[GGA-PBE] Al2 La1 O6 Y1 (R32), Hf(La) defect, 1 of 4 replaced: theoretical widest band gap in the vicinity of the Fermi level = 4.580 eV, theoretical HOMO-LUMO energy gap ΔE_HL = 0.000 eV
[HSE06@PBE] zinc-blende CdSe, V(Se)× defect, 32-atom simulation cell: theoretical widest band gap in the vicinity of the Fermi level = 1.981 eV, theoretical HOMO-LUMO energy gap ΔE_HL = 1.981 eV [observed: undoped CdSe (sphalerite, F-43m): band gap = 1.7 eV (300 K, direct)]
[GGA-PBE] Cs2AuCuO2 (C2/m): theoretical widest band gap in the vicinity of the Fermi level = 1.241 eV, theoretical HOMO-LUMO energy gap ΔE_HL = 1.241 eV
[HSE06 hybrid DFT] LiI (P63mc), under -1.2% of biaxial strain in the (0001) plane: theoretical widest band gap in the vicinity of the Fermi level = 5.404 eV, theoretical HOMO-LUMO energy gap ΔE_HL = 5.404 eV [observed: LiI (P63mc): optical gap = 6.12 eV (film, exciton spectrum)]
[PBE+D3(BJ)] Cd2I3Cl (R-3m), neutral Cd interstitial, 24-atom cell: theoretical widest band gap in the vicinity of the Fermi level = 0.892 eV, theoretical HOMO-LUMO energy gap ΔE_HL = 0.000 eV
[GGA-PBEsol] O5 P1 V1 (C2/m): theoretical widest band gap in the vicinity of the Fermi level = 1.722 eV, theoretical HOMO-LUMO energy gap ΔE_HL = 1.722 eV
[SCAN] Cd1 Hg2 Se6 Zn3 (Cm), Al(Zn) defect (site 2 of 2), x_Al = 11.1%: theoretical widest band gap in the vicinity of the Fermi level = 0.254 eV, theoretical HOMO-LUMO energy gap ΔE_HL = 0.000 eV
[HSE06 hybrid DFT] RbAuSe (Cmcm), neutral Rb vacancy, under +1.5% of biaxial strain in the (001) plane, 24-atom cell: theoretical widest band gap in the vicinity of the Fermi level = 2.639 eV, theoretical HOMO-LUMO energy gap ΔE_HL = 0.000 eV
[HSE06@PBE] delafossite AgInO2 (R-3m), V(O)× defect, 28-atom simulation cell: theoretical widest band gap in the vicinity of the Fermi level = 1.571 eV, theoretical HOMO-LUMO energy gap ΔE_HL = 1.571 eV [observed: undoped AgInO2 (α, delafossite, R-3m): band gap = 1.92 eV]
[optB88-vdW] Ge2Sb4SeTe7 (P1), Bi substituting for Sb (site 3 of 4), 1 in 8: theoretical widest band gap in the vicinity of the Fermi level = 0.307 eV, theoretical HOMO-LUMO energy gap ΔE_HL = 0.307 eV
[GGA-PBEsol] C6 Si1 Sn5 (P31m): theoretical widest band gap in the vicinity of the Fermi level = 1.487 eV, theoretical HOMO-LUMO energy gap ΔE_HL = 1.487 eV
[HSE06@PBE] As4 Cd1 Zn1 (F222): theoretical widest band gap in the vicinity of the Fermi level = 1.006 eV, theoretical HOMO-LUMO energy gap ΔE_HL = 1.006 eV